{"compound": "Hf₂O₈TiZr", "space_group": "#35", "method": "DFT (PBEsol)", "volume [Å³/atom]": 11.9}
{"compound": "ordered Cs₀.₅K₁.₅Te", "space_group": "#115", "method": "DFT (PBEsol)", "volume [Å³/atom]": 47.7}
{"compound": "HfMo₂O", "space_group": "#65", "method": "AM05", "volume [Å³/atom]": 14.1}
{"compound": "Mg2Pb4Se5Te", "space_group": "P3m1", "method": "r2SCAN meta-GGA", "volume [Å³/atom]": 35.1}
{"compound": "AuCoHfZn", "space_group": "#216", "method": "r2SCAN meta-GGA", "remark": "not the ground state", "volume [Å³/atom]": 15.9}
{"compound": "BeCd3Se4", "space_group": "I-42m", "method": "HSE06 hybrid DFT", "volume [Å³/atom]": 25.4}
{"compound": "Sr2SbCl", "space_group": "R-3m", "method": "DFT (PBEsol)", "volume [Å³/atom]": 33.3}
{"compound": "CdPd₇", "space_group": "#225", "method": "r²SCAN+D3(BJ)", "volume [Å³/atom]": 15.1}
{"compound": "2H-SiC", "space_group": "P63mc", "system": "-1.2% uniaxial strain along [1-100]", "expt.": "unstrained SiC (P63mc): volume = 10.34 Å³/atom (diffraction)", "method": "DFT-LDA", "volume [Å³/atom]": 10.1}
{"compound": "Ca₃Ni₂O₅", "space_group": "#71", "method": "DFT (PBEsol)", "remark": "doubtful", "volume [Å³/atom]": 11.6}
{"compound": "HfPtZn₂", "space_group": "#225", "method": "LAK", "volume [Å³/atom]": 15.9}
{"compound": "Hf₅Sc", "space_group": "#189", "method": "DFT (PBEsol)", "volume [Å³/atom]": 21.7}
{"compound": "Ag₄YZr", "space_group": "#65", "method": "SCAN", "volume [Å³/atom]": 19.7}
{"compound": "Ag₃La₄Pt₂Zn₃", "space_group": "#42", "method": "SCAN+rVV10", "volume [Å³/atom]": 22.9}
{"compound": "Al₂As₃Ga", "space_group": "#156", "system": "biaxial ε∥ = +2.4%, (11-20) plane", "method": "GFN1-xTB (tight binding)", "volume [Å³/atom]": 23.2}
{"compound": "GeS₂", "space_group": "#136", "expt.": "GeS2 (I-42d): volume = 22.88 Å³/atom (diffraction)", "method": "PET-OMAD-S (machine-learned potential)", "volume [Å³/atom]": 19.6}
{"compound": "Al₂NP", "space_group": "#156", "system": "biaxial ε∥ = -0.5%, (0001) plane", "method": "PET-OMAD-S (machine-learned potential)", "volume [Å³/atom]": 14.8}
{"compound": "AlAsGa₃N₃", "space_group": "#6", "system": "biaxial ε∥ = +2.4%, (001) plane", "method": "r2SCAN meta-GGA", "volume [Å³/atom]": 13.9}
{"compound": "Sc₂Si", "space_group": "#63", "method": "optB88-vdW", "volume [Å³/atom]": 20.4}
{"compound": "Co4Ni6CuAg", "space_group": "I4/mmm", "method": "MACE-MPA-0 (machine-learned potential)", "volume [Å³/atom]": 11.6}
{"compound": "AsBa₂Ge₂PRh₄", "space_group": "#38", "method": "PET-OMAD-S (machine-learned potential)", "volume [Å³/atom]": 20.4}
{"compound": "CdMgS₅Zn₃", "space_group": "#160", "system": "+1% uniaxial deformation along [1-100]", "method": "MACE-MPA-0 (machine-learned potential)", "volume [Å³/atom]": 22.0}
{"compound": "CaZn3SeTeS2", "space_group": "Pmm2", "method": "DFT-LDA", "volume [Å³/atom]": 23.7}
{"compound": "hexagonal Li3Sb", "space_group": "P63/mmc", "expt.": "volume = 19.88 Å³/atom (diffraction)", "method": "DFT (PBEsol)", "volume [Å³/atom]": 19.2}
{"compound": "CoFe₃Ni₂", "space_group": "#123", "method": "HISS", "remark": "doubtful: the cell isn't fully relaxed", "volume [Å³/atom]": 12.6}
{"compound": "LuGa2AlO6", "space_group": "R-3", "method": "DFT-LDA", "volume [Å³/atom]": 10.5}
{"compound": "AuGa₂La₃", "space_group": "#123", "system": "biaxial ε∥ = -0.75%, (001) plane", "method": "DFT-LDA", "volume [Å³/atom]": 24.6}
{"compound": "Hf₂S₂Se₄Sn", "space_group": "#156", "system": "biaxial ε∥ = +1.5%, (0001) plane", "method": "optB88-vdW", "volume [Å³/atom]": 25.4}
{"compound": "CsH₆RbSi", "space_group": "#216", "method": "OFR2", "volume [Å³/atom]": 15.5}
{"compound": "CuF₆Mn", "space_group": "#148", "method": "DFT (PBEsol)", "remark": "not the ground state", "volume [Å³/atom]": 11.7}
{"compound": "CGe₆Si", "space_group": "#156", "method": "DFT (PBEsol)", "volume [Å³/atom]": 19.7}
{"compound": "HfPdAuGa", "space_group": "F-43m", "method": "r2SCAN meta-GGA", "volume [Å³/atom]": 17.0}